Computed values

V4Cr2Mn3 in P-3m1, (10-10) surface, 13.9 Å film; WC; calculated band gap 0.00 eV
tellurobismuthite (Bi₂Te₃), 2D sheet, 3 ML; r²SCAN+rVV10; calculated band gap 0.79 eV [measured: Bi2Te3 (R-3m): band gap = 0.1 eV (film, 2 layers, Scanning tunnelling spectroscopy)]
Mg₃BN₃ in P6₃/m, (0001) facet, 4.5 Å thin film; r2SCAN; calculated band gap 2.35 eV
Ni₄La₂AsPN₂ in Amm2; PBEsol+DMFT; calculated band gap 0.00 eV
SnPd₂BaSb in P4/nmm, (100) facet, 7.0 Å thin film; HSE06; calculated band gap 0.00 eV
Zr₂N₂O in C2/m, (010) facet, 6.4 Å thin film; HSE12s; calculated band gap 2.34 eV
TiCaN₂ in Pmmn, (100) facet, 3.6 Å thin film; HSE06; calculated band gap 2.54 eV
LaZnGe in Cmcm; HSE06; calculated band gap 0.00 eV
CdGeN₂, film with its surfaces parallel to the (010) planes, around 14 Å in thickness, indices relative to the ordered structure's axes; HSE06; calculated band gap 2.18 eV
CoW₅Ta₆ in Immm; HSE12; calculated band gap 0.00 eV
Ga₄La₉ in I4/m, (110) facet, 8.6 Å thin film; HSE12s; calculated band gap 0.00 eV
In₂Au₃Pd in C2/m; r2SCAN; calculated band gap 0.00 eV